[r²SCAN] VMg4O5 (I4/m, No. 87), spins up-up-down: net magnetic moment = 0.10 μB/atom
[PBEsol+SOC] HoAgO2 (R-3m, No. 166), on the lattice of NaHoO2: net magnetic moment = 0.97 μB/atom
[WC] FeSi (P63/mmc, No. 194), started as wurtzite: net magnetic moment = 0.65 μB/atom; vs expt.: FeSi (phase not stated): saturation moment per atom = 0.1 μB (5 K, disordered alloy, per Fe atom, magnetisation measurements)
[mTASK] GaFeRbF6 (P312, No. 149), +2.4% shear strain between [0001] and [1-100]: net magnetic moment = 0.44 μB/atom
[PBEsol+SOC] CsNaLiNiO2 (I-4m2): net magnetic moment = 0.17 μB/atom
[LDA] VF4 (P21/c, No. 14), spins ferromagnetic: net magnetic moment = 0.20 μB/atom
[HSE] NaTbO2 (R-3m): net magnetic moment = 1.50 μB/atom
[r²SCAN] CuNi3 (I4/mmm, No. 139): net magnetic moment = 0.43 μB/atom
[GGA-PBEsol] AlCuFe2C (P4/mmm, No. 123): net magnetic moment = 0.21 μB/atom
[GGA-PBEsol] IrCo7Ti8 (I4/mmm, No. 139): net magnetic moment = 0.36 μB/atom
[r²SCAN] Al2FeLa3O9 (Cmmm, No. 65), +0.8% uniaxial strain along [010]: net magnetic moment = 0.33 μB/atom
[PBEsol+SOC] FeCuGa2 (P4/mmm): net magnetic moment = 0.36 μB/atom
[LDA] CdMnSc2C (P4/mmm, No. 123), on the lattice of Sc2MnAuC: net magnetic moment = 0.00 μB/atom
[BEEF-vdW] Ni4Nb (R-3m, No. 166): net magnetic moment = 0.35 μB/atom
[r²SCAN] AlNiCo (P3m1, No. 156): net magnetic moment = 0.77 μB/atom
[optPBE-vdW] GaCo3Mn2 (Cmmm, No. 65): net magnetic moment = 1.34 μB/atom
[OFR2] CeAuOS (Cmme), +5.4% shear strain between [010] and [001] (remark: doubtful: the cells may be in different spin or electronic states, so their differences needn't come from the stated change): net magnetic moment = 0.24 μB/atom
[PBEsol+SOC] Co2Fe2Si (R-3m, No. 166), on the lattice of Fe2Co2Al: net magnetic moment = 1.44 μB/atom
[N12-SX] NiFeYBaO5 (P4mm, No. 99) (remark: doubtful): net magnetic moment = 0.33 μB/atom
[vdW-DF2] Mn3PtNi4 (I4/mmm): net magnetic moment = 0.68 μB/atom
[PBEsol+SOC] Fe2MnScC (P4/mmm, No. 123): net magnetic moment = 0.73 μB/atom
[HSE] Mn3HgSe3Te (P3m1, No. 156), spins alternating (11-20) planes: net magnetic moment = 0.00 μB/atom
[GGA-PBEsol] L21 SnCo2Mn, +1% biaxial strain in the (111) plane: net magnetic moment = 1.26 μB/atom; vs expt.: unstrained SnCo2Mn (Fm-3m): saturation moment per atom = 1.27 μB (saturation magnetisation)
[GGA-PBEsol] PtFe2 (Fd-3m, No. 227), spins tetrahedral: net magnetic moment = 0.00 μB/atom
[vdW-DF2] CrTi5N6 (C2/m, No. 12) (remark: not the ground state): net magnetic moment = 0.17 μB/atom
[Hartree-Fock] WMn3O6 (R-3, No. 148), -1.5% uniaxial strain along [11-20] (remark: not the ground state): net magnetic moment = 1.50 μB/atom
[HSE] Ag2Au3Co3 (Pm, No. 6), on the lattice of Co3Au3In2: net magnetic moment = 0.00 μB/atom
[GGA-PBEsol] AlCu2Pt2Co (Fmm2, No. 42), at 3 GPa: net magnetic moment = 0.19 μB/atom
[rev-vdW-DF2] Nb2VSnSe8 (P3m1): net magnetic moment = 0.09 μB/atom
[r²SCAN] SrMn7O12 (Im-3), -2% biaxial strain in the (001) plane: net magnetic moment = 1.35 μB/atom
[r²SCAN] cubic perovskite SrFeO3 (Pm-3m), spins up-up-down: net magnetic moment = 0.26 μB/atom; vs expt.: SrFeO3 (Pm-3m): saturation moment per atom = 0.7 μB (in a saturating field, 4 K, pulsed-field magnetization along [111])
[GGA-PBEsol] AuCoRu6 (Pm-3, No. 200) (remark: doubtful): net magnetic moment = 0.16 μB/atom